First-principles data

In the lab, unstrained Cs2O (R-3m) shows a smallest direct gap of 2.2 eV (powder, 4.2 K, optical absorption).
Task: estimate the GGA-PBE result for Cs2O (cesium oxide) in R-3m, No. 166 (uniaxial strain ∥ [1-100]: -1.5%).
Answer: calculated direct band gap 0.977 eV

Q: What does vdW-DF-cx give for VSiC2 in P63mc, No. 186?
A: The DOS within ~0.2 eV of E_F is 0.495 states/eV per atom.

Q: What does GGA-PBEsol give for Sc2AlGa3N6 in Pm?
A: The heat of formation is -0.95 eV atom⁻¹.

Task: estimate the GGA-PBEsol result for the lutetium gadolinium oxide LuGdO3 in P3m1, No. 156 (at the lattice parameters of LaGdO3).
Answer: maximum spin magnetic moment on a single atom 6.781 μ_B

Task: estimate the PET-OMat-S+D3(BJ) (machine-learned potential) result for the indium gallium aluminum antimonide In4GaAlSb6 in Cm, No. 8 (uniaxial strain ∥ [100]: +3%).
Answer: cell volume per atom 33.2 Å³/atom

Q: What does MACE-MPA-0 (machine-learned potential) give for Sc8O8STe3 in P4/mmm, No. 123?
A: The min. optical phonon freq. at Γ (imag. as negative) is -86.20 cm⁻¹.

Task: estimate the DFT-LDA result for romarchite (tin monoxide).
Answer: min. optical phonon freq. at Γ (imag. as negative) 114.3 cm⁻¹

Q: What does GFN1-xTB (tight binding) give for the molybdenum cobalt nickel silicide MoCo2NiSi8 in R3m, No. 160 (remark: doubtful: it relaxed to a cell whose proportions differ from the given one's by over 8%)?
A: The cell volume per atom is 15.8 Å³/atom.